r²SCAN run on NaInSn3 (space group P2/m, #10) finished: E_f = -0.10 eV/atom
r²SCAN+U+rVV10 run on KMnO2 (space group Pmma, #51) finished: net spin moment = 0.00 μB per atom
PBE run on ErAuO (space group R-3m, #166) finished: volume per atom = 18.3 Å³/atom
optB86b-vdW run on SnO2 (space group P4_2/nmc, #137) finished: volume per atom = 11.6 Å³/atom; vs expt.: SnO2 (P42/mnm): volume 11.91 Å³/atom (diffraction)
r²SCAN run on Na2CdO2 (space group P-1, #2) finished: density ρ = 4.49 g/cm3, atomization energy per atom = 2.95 eV/atom, Fermi-level density of states = 0.032 per eV per atom
r²SCAN run on PtRh2O4 (space group Pm, #6) (remark: the magnetic order is undecided) finished: net spin moment = 0.05 μB per atom
r²SCAN+rVV10 run on Rb2PdI3Br (space group Amm2, #38) finished: E_f = -1.14 eV/atom
r²SCAN run on NiCoSe4 (space group P21/c) finished: volume per atom = 17.6 Å³/atom
r²SCAN run on MnPdHg8 (space group Pm) finished: maximum on-site magnetic moment = 4.17 μ_B, saturation magnetic polarisation Js = 0.00 T, abs((N_↑ − N_↓)/(N_↑ + N_↓)) at EF = 0.0 %, lowest energy among non-FM spin configurations, referenced to FM = -52 meV per magnetic atom
r²SCAN run on K2Pb2Si2O9 (space group Cmcm, #63) finished: net spin moment = 0.00 μB per atom
r²SCAN run on Mg3Ni2Sb (space group Fd-3m) finished: net spin moment = 0.00 μB per atom
PBEsol run on PmLuO3 (space group Cm) finished: volume per atom = 13.9 Å³/atom
r²SCAN+U run on CoSeO3·H2O (space group P-1) finished: density ρ = 3.27 g/cm3
r²SCAN+rVV10 run on ordered TiI0.5Br1.5 (space group Pmn2_1, #31) finished: E_f = -1.24 eV/atom
r²SCAN run on Li6Co3I14 (space group P-1, #2) finished: maximum on-site magnetic moment = 2.53 μ_B, saturation magnetic polarisation Js = 0.00 T, lowest energy among non-FM spin configurations, referenced to FM = -1 meV per magnetic atom
r²SCAN run on Re2TcRh2 (space group R3m, #160) finished: volume per atom = 14.2 Å³/atom